First-principles data

Formula	Symmetry	Method	Bulk modulus K [GPa]	observed
Tl2ClBr	R-3m	WC	24	-
Cu3Au-type NbIr3	-	SevenNet-l3i5 (machine-learned potential)	311	-
rutile manganous fluoride	P42/mnm, no. 136	SevenNet-l3i5 (machine-learned potential)	78	bulk modulus 88.3 GPa (rutile, single crystal, 293 K, from measured elastic constants, ultrasonic light diffraction)
calcite-type cobaltous carbonate	-	CHGNet 0.3.0 (machine-learned potential)	52	bulk modulus 125 GPa (calcite structure, powder, 300 K, high-pressure energy-dispersive XRD)